DFT results

Within r²SCAN, B2 YIr is found to have an average volume per atom of 20.0 Å³ per atom. In experiments on YIr (Pm-3m), the volume is 19.65 Å³/atom (diffraction).
Within r²SCAN, the (20-1) face of AuGe6P6 (C2/m) is found to have a surface energy per unit area of 0.10 J/m².
ordered In0.75Al0.25P (P-43m) was studied in r²SCAN, where its density ρ equals 4.24 g/cm^3, its E_compound − E_competing phases equals 10 meV per atom and its atomisation energy per atom equals 3.51 eV per atom.
BaLa2NiO5 (Immm) (ion: O, by: vacancy, directions: 3) was studied in a search for hops corrected in HSE06 (with a learned potential, which alone relaxed some or all structures) (remark: here with no correction for the supercell's size), where its O vacancy migration barrier for 3D diffusion (HSE06) equals 0.81 eV.
Within r2SCAN+rVV10, the (112) face of K2SeCl4 (I4/mmm) is found to have a surface energy per unit area of 0.20 J/m².
Within r2SCAN+rVV10, ThRu4Si6 (I-42m) is found to have an average volume per atom of 16.3 Å³ per atom.
Ag3Ta4O12 (Im-3) was studied in r²SCAN, where its bulk modulus B equals 202 GPa.
Ti3C2As (P63/mmc) was studied in r²SCAN, where its total magnetic moment per atom equals 0.00 μB/atom.
rutile VO2 (P42/mnm) was studied in r²SCAN, where its density ρ equals 4.72 g/cm^3, its E_compound − E_competing phases equals 14 meV per atom, its atomisation energy per atom equals 6.08 eV per atom and its DOS at the Fermi level equals 0.43 per eV per atom. As measured, it has a density of 4.67 g/cm³ (rutile). As measured, VO2 (monoclinic, P21/c) has a cohesive energy of 5.9241 eV per atom (0 K).
Within r2SCAN+D4, ZrNbTe4 (P2/m) (remark: the magnetic order is undecided) is found to have a site magnetic moment (max.) of 0.29 μB, a Js of 0.00 T, an absolute spin polarisation at the Fermi level of 0.00 % and an E(lowest non-FM order) − E(FM) of -1 meV per magnetic atom.
Within r2SCAN+rVV10, Cs2CdSe2 (Ibam) is found to have an enthalpy of formation of -1.23 eV per atom.
Within r2SCAN+rVV10, the (102) face of Zn3BeS4 (I-42m) is found to have a surface energy per unit area of 0.72 J/m².
A copper interstitial (Cu_i) in sanbornite (BaSi2O5) was studied in r2SCAN, against HSE06's band edges, where its donor level below the CBM equals 1.44 eV, its energy separation between the deepest defect level and the nearest band edge equals 1.44 eV and its acceptor level above the VBM equals 5.16 eV.
Within r2SCAN, against HSE06's band edges, a carbon-on-nitrogen substitution (C_N) in ScGaAl2N4 (Cmc2_1) is found to have a donor level below the CBM of 3.81 eV, an acceptor level above the VBM of 1.67 eV, an energy separation between the deepest defect level and the nearest band edge of 1.67 eV, an acceptor-related photoluminescence band maximum ħω_max of 2.35 eV and a classical capture barrier of 2.07 eV.
Within r²SCAN, the (130) face of Ti4ZnN2 (Cmcm) is found to have a r2SCAN-calculated fluorine adsorption energy ΔE_F of -2.65 eV.
Within r2SCAN+rVV10, AcCdSbSe (Pmmn) is found to have a shear modulus G of 24 GPa and an E of 62 GPa.